Compound & Symmetry & Case & Theory & Result & experiment \\
\hline
GeN₂OSi & Cm & bismuth dopant on a germanium site (Bi_Ge), 25% Bi substitution & LAK & total magnetic moment per cell 1 μ_B; maximum local spin moment 0.297 μ_B & - \\
AsIn₂Sb & P4̄m2 & - & DFT-PBEsol & average volume per atom 31.1 Å³ per atom & - \\
FeNi₅Pt₂ & P4/mmm & palladium dopant on a nickel site (Pd_Ni) (next to 8 Ni and 4 Pt), 5% Pd substitution & WC & DOS within ~0.4 eV of EF 1.244 states/eV per atom; spin polarization near the Fermi level -38.00 %; total magnetic moment per cell 26.24 μ_B; maximum local spin moment 2.920 μ_B & - \\
MoNbS₂Se₂ & P3m1 & neutral selenium vacancy defect (v_Se) (site 2 of 4), supercell size: 36 atoms & r2SCAN+D3(BJ) & mean outward NN displacement Δr around the defect 0.018 Å; greatest distance moved by any host atom 0.075 Å & - \\
Ti & Fm3̄m & - & DFT-PBEsol & average volume per atom 16.7 Å³ per atom & Ti (P63/mmc): volume = 17.66 Å³/atom (diffraction) \\
1T-PtSe₂ & - & 2D sheet, 1 monolayer & PBE+D3(BJ) & ⟨dNN⟩ 2.517 Å; vertical height h between the lowest and highest atoms 2.650 Å; length of lattice vector a 3.707 Å & - \\
AlHf₂O₆Rb & P4/mmm & - & SevenNet-l3i5+D3(BJ) (machine-learned potential) & Hill shear modulus 82.63 GPa; Hill-averaged Young's modulus 209.8 GPa; elastic modulus C11 320.4 GPa; elastic modulus C12 82.25 GPa; elastic modulus C13 44.43 GPa; elastic modulus C33 382.9 GPa & - \\
AlIn₂N₄Sc & - & thin (010)-oriented layer, with a thickness of about 8 Å, orientation given in the ordered crystal's own axes & PBE+rVV10L & EA 3.73 eV & - \\